1. orthorhombic Cu2PdTi2(105) (No. 71): r2SCAN workfunction 4.1 eV
2. tetragonal HgLi2SiO4 (No. 121): r2SCAN net magnetic moment μ 0.0 Bohr magnetons per atom
3. Fe2Be (I4/mcm), (100) surface: r2SCAN workfunction 4.3 eV
4. chalcopyrite InLiS2: r2SCAN+rVV10 volume per atom 22 Å³ per atom [measured: InLiS2 (Pna21): volume 22.43 Å³/atom (diffraction)]